Calculated properties

* Fe7Si4 (P-6m2, No. 187): DFT-PBE mean atomic volume 11.9 Å3/atom
* Co2NiAg (P3m1, No. 156), uniaxial [0001] strain of +1%: PET-OMat-S (machine-learned potential) ΔE vs. the undeformed cell 0.859 meV/atom, uniaxial stress σ (positive in tension) 2.138 GPa
* IrCuAl2 (P4/mmm, No. 123), at 4 gigapascals: DFT-PBEsol calculated band gap 0.00 eV
* Rb2SrPbBr6 (P21/c), -3.6% uniaxial strain along [100]: DFT (LDA) average electron effective mass 0.36 mₑ
* Sn (elemental tin) (P63/mmc, No. 194): GFN1-xTB (tight binding) lowest zone-center optical phonon frequency (negative if imaginary) 24.38 cm⁻¹
* CsCl-type LaAg (Pm-3m): DFT-PBE ΔE_f -0.27 eV/atom
* ordered Ge1.5Si1.5N4 (Imm2, No. 44), biaxially strained by +2% in the (001) plane: DFT-PBE harmonic mean of the directional hole effective masses 0.745 mₑ, ΔE vs. the undeformed cell 9.838 meV/atom, average in-plane normal stress (+ tensile, − compressive) 8.368 GPa
* ScZn3B (Pm-3m, No. 221): DFT-PBE lowest zone-center optical phonon frequency (negative if imaginary) -137.6 cm⁻¹
* PdIn (P-3m1, No. 164): TPSS average DOS within approximately ±0.2 eV of the Fermi level 0.418 states/eV per atom
* hexagonal LiO (P63/mmc), +0.75% biaxial strain in the (0001) plane: PET-OMat-S (machine-learned potential) mean atomic volume 8.4 Å3/atom; vs expt.: unstrained LiO (P63/mmc): volume = 8.37 Å³/atom (diffraction)
* Cd2ZnSe3 (I-4m2, No. 119), biaxially strained by +3% in the (001) plane: DFT (LDA) calculated band gap 0.38 eV; vs expt.: unstrained Cd2ZnSe3 (alloy, P63mc): band gap = 1.99 eV (295 K, photoluminescence)
* Ga5AlP6 (C222, No. 21), biaxially strained by +2.4% in the (001) plane: DFT-PBEsol harmonic mean of the directional hole effective masses 0.219 mₑ, ΔE vs. the undeformed cell 9.520 meV/atom, average in-plane normal stress (+ tensile, − compressive) 3.065 GPa
* IrAl2 (P4/mmm, No. 123), uniaxial [110] strain of +1.5%: MACE-MPA-0 (machine-learned potential) (remark: without LO-TO splitting) top zone-centre optical mode 361 cm⁻¹
* ordered Ga0.25Al0.75As (Cm, No. 8), [001]–[010] shear strain: +1.5%: DFT (LDA) (remark: without LO-TO splitting) top zone-centre optical mode 380 cm⁻¹
* ordered AlSe0.5S0.5 (P-3m1, No. 164): GW (G0W0 from PBE) calculated minimum direct band gap 3.284 eV
* rutile germanium(IV) oxide, [100]–[001] shear strain: +2.25%: HSE06@PBE calculated band gap 2.96 eV; vs expt.: unstrained GeO2 (rutile, P42/mnm): band gap = 4.68 eV (10 K, optical absorption)
* Cd6Hg2MgZnTe10 (Pm, No. 6): DFT-PBE (remark: doubtful: the gap is so narrow that the bands may be inverted) average electron effective mass 0.03 mₑ
* TiSi2O6 (C2), +0.75% biaxial strain in the (001) plane: MACE-MPA-0+D3(BJ) (machine-learned potential) ΔE vs. the undeformed cell 0.356 meV/atom, average in-plane normal stress (+ tensile, − compressive) 0.521 GPa
* VSiO4 (I41md, No. 109): DFT (LDA) mean atomic volume 8.6 Å3/atom
* MgTe (P63mc), at 3 GPa: PET-OMat-S (machine-learned potential) mean atomic volume 32.0 Å3/atom
* vacancy-ordered double perovskite dipotassium hexabromoplatinate: HSE06@PBE calculated band gap 1.84 eV
* alpha-plumbous oxide: DFT (LDA) (remark: without LO-TO splitting) top zone-centre optical mode 420 cm⁻¹
* NaAu2N (P4/mmm, No. 123): DFT-PBEsol (remark: without LO-TO splitting) top zone-centre optical mode 507 cm⁻¹
* GaAlO3 (R3m, No. 160), biaxially strained by -1.6% in the (11-20) plane: DFT-PBEsol harmonic mean of the directional hole effective masses 0.822 mₑ, ΔE vs. the undeformed cell 5.473 meV/atom, average in-plane normal stress (+ tensile, − compressive) -5.458 GPa
* SrPbRu2O6 (Fm-3m, No. 225), same cell size and shape as SrCaRu2O6: PBEsol+U (remark: doubtful) magnetization M 0.35 μB per atom
* W3MoN4 (Pmm2), +1.6% biaxial strain in the (100) plane: optB88-vdW average DOS within approximately ±0.2 eV of the Fermi level 0.526 states/eV per atom
* Zn4SSeTe2 (R3m): DFT-PBEsol mean atomic volume 24.3 Å3/atom
* Pb2ZrSnO6 (Amm2), -2% biaxial strain in the (100) plane: DFT-r2SCAN (remark: doubtful) harmonic mean of the directional hole effective masses 0.690 mₑ, ΔE vs. the undeformed cell 11.14 meV/atom
* 2H delafossite copper indium oxide, [11-20]–[0001] shear strain: +3.6%: GW (G0W0 from PBE) calculated band gap 1.29 eV
* PtPdNi2 (C2/m, No. 12): WC magnetization M 0.52 μB per atom
* NbV3O8 (C222): SevenNet-l3i5 (machine-learned potential) lowest zone-center optical phonon frequency (negative if imaginary) -370.6 cm⁻¹
* CsO3Cl (R3m, No. 160), biaxially strained by +1.5% in the (11-20) plane: PBE0@PBE calculated minimum direct band gap 7.857 eV